Computed values

Calculations on VTl$_{2}$Cl$_{5}$Br (space group I4mm, no. 107) with r²SCAN yield a ΔE$_{f}$ of -1.31 eV atom⁻¹.
With WC, we obtain for ZnCu$_{3}$Ni$_{4}$ (space group I4/mmm, no. 139) (-2.4% biaxial strain in the (100) plane, other dimensions held) (remark: doubtful: the average over energy may be far from the value at the Fermi level itself, and can even change the other way) a density of states N(E) averaged over approximately E$_{F}$ ± 0.2 eV of 1.147 states/eV per atom.
Calculations on CaTiPb2O6 (space group P4mm) (+0.75% biaxial strain in the (001) plane) with GGA-PBEsol yield a harmonic average of the effective mass of holes over crystal directions of 0.722 m0, a strain energy of 0.515 meV per atom and an average in-plane stress (σ$_{xx}$ + σ$_{yy}$)/2 (tensile > 0) of 0.712 GPa.
Calculations on CsYCl2Br2 (space group R3m) with r²SCAN yield a density ρ of 3.635 g/cm^3, a ⟨d$_{NN}$⟩ of 2.907 Å, a cell parameter a of 5.123 Å, a lattice constant c of 27.28 Å and a ⟨d⟩ from the Cs site to its 8 NNs of 3.620 Å.
With HSE06+D3, we obtain for C18H10F6 (space group P-1) a longest F–X distance (X = first-shell neighbor) of 1.349 Å.
Calculations on stannite CZSiS (+1.6% biaxial strain in the (110) plane) with GGA-PBEsol yield a cell volume per atom of 17.9 Å^3/atom. Experiment gives unstrained Cu2ZnSiS4 (Pmn21) a volume of 18.26 Å³/atom (296 K, diffraction).
Calculations on SiO2 (space group P6322) (-2% uniaxial strain along [1-100]) with GGA-PBEsol yield a cell volume per atom of 15.7 Å^3/atom. Measurements on unstrained SiO2 (P3221) find a volume of 12.57 Å³/atom (diffraction).
With MACE-MPA-0 (machine-learned potential), we obtain for CaTiN2O8 (space group P-3) an elastic stiffness constant C$_{44}$ of 19.73 GPa, a Poisson's ratio ν$_{H}$ in the Hill approximation of 0.314, a longitudinal wave velocity of the polycrystalline aggregate of 5.976 km s⁻¹, an aggregate shear-wave velocity V$_{S}$ of 3.111 km s⁻¹ and a θ$_{D}$ from elastic constants of 470.6 K.
With r2SCAN+rVV10, we obtain for Fe$_{4}$PbAs$_{10}$O$_{22}$ (space group P-1, no. 2) (+0.5% biaxial strain in the (001) plane) (remark: not the ground state; without LO-TO splitting) an ω$_{max}$(Γ) of 804 cm⁻¹.
With r²SCAN, we obtain for Fe2Pd3Au (space group P4/mmm) (spins alternating (100) planes) a total magnetic moment per atom of 0.00 μB per atom.
With DFT-LDA, we obtain for Ga$_{4}$Mn (space group Im-3m, no. 229) (+1% biaxial strain in the (110) plane) (remark: not the ground state) a cell volume per atom of 16.5 Å^3/atom.
With rev-vdW-DF2, we obtain for TiHfS$_{3}$Se (space group Cm, no. 8) (+1.8% shear strain between [001] and [010]) a strain energy of 0.656 meV per atom and a shear stress of 0.880 GPa.
Calculations on AgCuSnTe3 (space group P21/m) with GGA-PBEsol yield a ΔE$_{f}$ of -0.09 eV atom⁻¹.
Calculations on titanium monosilicide (space group Cmmm, no. 65) (+1% uniaxial strain along [001]) with HSE yield a cell volume per atom of 14.4 Å^3/atom.
With GFN1-xTB (tight binding), we obtain for AgPd$_{8}$ (space group I4/mmm, no. 139) (remark: without LO-TO splitting) an ω$_{max}$(Γ) of 177 cm⁻¹.
Calculations on Pd5Ag4 (space group C2/m) with EAM (force field) yield a lowest optical phonon frequency at Γ (imaginary shown as negative) of 68.13 cm⁻¹.
Calculations on MoZrSe$_{4}$ (space group Cm, no. 8) with r2SCAN+D3(BJ) yield a ΔE$_{f}$ of -0.97 eV atom⁻¹.
Calculations on NiFr$_{2}$H$_{4}$ (space group I4/mmm, no. 139) (at 1.5 GPa) with r²SCAN yield a reflectivity at 589 nm of 11.44 %, a n(589 nm) of 1.991, an extinction coefficient k at 589 nm of 0.214, a n(193 nm) of 1.896 and an extinction coefficient k at 193 nm of 0.460.
Calculations on Mo$_{4}$SSe$_{3}$Te$_{4}$ (space group Cm, no. 8) (at 8 GPa) with r2SCAN+rVV10 yield a cell volume per atom of 20.3 Å^3/atom.
With GGA-PBEsol, we obtain for CoRb$_{3}$H$_{6}$ (space group Fm-3m, no. 225) (+2.4% biaxial strain in the (111) plane) a computed E$_{g}$^dir of 1.834 eV.
With G0W0+BSE, we obtain for Ge$_{2}$H$_{8}$N$_{2}$ (space group P2$_{1}$/c, no. 14) (at 2 GPa) a binding energy of the lowest Q = 0 exciton of 0.573 eV, a lowest bright exciton energy of 4.688 eV and an index of refraction n at a wavelength of 589 nm accounting for electron-hole attraction of 1.904.
With PET-OMat-S (machine-learned potential), we obtain for gallium orthovanadate (space group C2/m, no. 12) a bulk elastic modulus of 127 GPa.
Calculations on Ni$_{9}$SbSn$_{2}$ (space group P4/mmm, no. 123) with r²SCAN (remark: doubtful: it includes the strain energy of another functional's geometry) yield a ΔE$_{f}$ of -0.14 eV atom⁻¹.
With r²SCAN, we obtain for Zn$_{2}$Hg$_{2}$MgTe$_{5}$ (space group R3m, no. 160) (R3m order with 29% unlike pairs) a density ρ of 6.132 g/cm^3, a ⟨d$_{NN}$⟩ of 2.725 Å, a cell parameter a of 4.502 Å and a lattice constant c of 110.5 Å.